First-principles data

crystal	space group	system	theory	remark	result	expt.
PtNi2	P-3m1	-	TPSS	-	net moment 0.55 μB per atom	-
SrCaTi2O6	I-42m	-	DFT (PBEsol)	-	lowest optical phonon at the zone centre (negative if imaginary) -87.80 cm⁻¹	-
VSnS4	P-3m1	-	r²SCAN+rVV10	doubtful	density of states within about 0.2 eV of the Fermi level 0.290 states/eV per atom; spin polarisation near the Fermi level 92.72 %	-
hexagonal silver oxide	P-3m1	(0001) biaxial strain, ε∥ = +4.5%, ε⊥ = 0	LDA (VWN)	-	theoretical band gap 0.00 eV	unstrained Ag2O (Pn-3m): band gap = 1.2 eV (approximate value)
Pb3ZrTi2O9	Pm	-	r2SCAN meta-GGA	-	energy of formation -2.59 eV per atom	-
Pb3Ti2SnO9	Pm	-	MACE-MPA-0 (machine-learned potential)	-	lowest optical phonon at the zone centre (negative if imaginary) 40.20 cm⁻¹	-
Sr2HfNbO6	P4/mmm	-	DFT (PBE)	-	energy of formation -3.18 eV per atom	-
WReO6	P4/mmm	at 3 GPa	PET-MAD-S 1.6 (machine-learned potential)	-	volume 13.2 Å³ per atom	-
In4P2AsSb	Cm	-	vdW-DF	-	volume 31.5 Å³ per atom	-
Zn3O2S	Imm2	under 12 GPa	DFT-LDA	-	volume 12.4 Å³ per atom	-
2H-WTe2	P63/mmc	+1.5% uniaxial strain along [1-100]	rev-vdW-DF2	-	lowest optical phonon at the zone centre (negative if imaginary) 18.61 cm⁻¹	-
CsSnClI2	Pmmm	+1% biaxial strain in the (001) plane, other dimensions held	SevenNet-0 (machine-learned potential)	-	energy relative to the unstrained cell 0.888 meV/atom; mean in-plane stress, positive in tension 0.312 GPa	-
MoAs (molybdenum monoarsenide)	I41md	-	PET-MAD-S 1.6 (machine-learned potential)	-	lowest optical phonon at the zone centre (negative if imaginary) 123.9 cm⁻¹	-
HfWNb2Si4	Pm	-	PET-OMat-S (machine-learned potential)	-	volume 15.6 Å³ per atom	-
Cu4SnSiO8	P2/m	-	DFT (PBE)	-	density 5.869 g/cm³; mean distance to the nearest neighbour 1.918 Å; lattice constant a 5.185 Å; lattice constant b 2.935 Å; lattice constant c 9.883 Å; β of the conventional cell 95.67 °	-
macedonite (lead titanate)	-	+0.8% biaxial strain parallel to (110)	PET-MAD-S 1.6 (machine-learned potential)	-	volume 13.2 Å³ per atom	unstrained PbTiO3 (P4mm): volume = 12.67 Å³/atom (158 K, diffraction)
GaTe (gallium telluride)	-	free-standing 2D crystal, +1.5% in-plane biaxial strain	DFT (PBE)	-	hole mass (harmonic mean over directions) 1.487 m_e; energy relative to the unstrained cell 3.077 meV/atom; mean in-plane stress, positive in tension 0.967 N/m	-
PtNi3Al4	P4/mmm	under +1.8% shear between [001] and [110]	r2SCAN meta-GGA	-	mean distance to the nearest neighbour 2.485 Å; shortest distance from Pt to its first shell of neighbours 2.627 Å; longest distance from Pt to its first shell of neighbours 3.121 Å	-
Cu2PbGeS4	I-4	-	r2SCAN meta-GGA	without LO-TO splitting	top optical phonon 343 cm⁻¹	-
NbWCN	Pmma	-	r2SCAN meta-GGA	-	density of states within about 0.2 eV of the Fermi level 0.200 states/eV per atom	-
WZ indium phosphide	-	-2% biaxial strain parallel to (11-20)	DFT (PBEsol)	-	mean electron mass 0.06 electron masses	InP (P63mc): electron mass = 0.078 m_e (nanostructure, along c, magneto-photoluminescence up to 29 T)
beta-magnesium chloride	-	-	r²SCAN+D3(BJ)	-	lowest optical phonon at the zone centre (negative if imaginary) 163.5 cm⁻¹	-
In4AlPAs4	Cm	-	PET-OMAD-S (machine-learned potential)	-	shear modulus (Hill average) 27.00 GPa; Young's modulus (Hill average) 70.15 GPa; Poisson's ratio (Hill average) 0.299; Vickers hardness (empirical estimate) 4.078 GPa; longitudinal speed of sound in a polycrystal 4.284 km/s; transverse speed of sound in a polycrystal 2.294 km/s	-
GdMnInO4	I4mm	-	PET-OMat-S (machine-learned potential)	without LO-TO splitting	top optical phonon 555 cm⁻¹	-
NbWMoSi6	Fmm2	+1.2% biaxial strain in the (001) plane	r2SCAN meta-GGA	-	density of states within about 0.2 eV of the Fermi level 0.278 states/eV per atom; energy relative to the unstrained cell 6.507 meV/atom; mean in-plane stress, positive in tension 6.179 GPa	-
alpha-PbO2-type titanium dioxide	-	-1% biaxial strain parallel to (100)	GFN1-xTB (tight binding)	doubtful	mean electron mass 3.96 electron masses	unstrained TiO2 (anatase, I41/amd): electron mass = 1 m_e (approximate)
TiMo3	Cmmm	-	EAM (force field)	-	lowest optical phonon at the zone centre (negative if imaginary) 102.5 cm⁻¹	-
NbWAl10	P312	-	MACE-MPA-0 (machine-learned potential)	without LO-TO splitting	top optical phonon 347 cm⁻¹	-
Si5C4Ge	R3m	at 8 GPa	r2SCAN meta-GGA	-	density of states within about 0.2 eV of the Fermi level 0.093 states/eV per atom	-
SnGe3	P-6m2	-	PET-MAD-S 1.6+D3(BJ) (machine-learned potential)	-	energy of formation 0.05 eV per atom	-
AlBNP	P3m1	-2% biaxial strain parallel to (0001)	DFT (PBE)	-	energy relative to the unstrained cell 13.09 meV/atom; mean in-plane stress, positive in tension -9.234 GPa	-
LiHS (lithium hydrosulfide)	Pcca	-	DFT (PBE)	-	energy of formation -0.78 eV per atom	LiHS (phase not stated): formation enthalpy = -60.1 kcal/mol (298 K)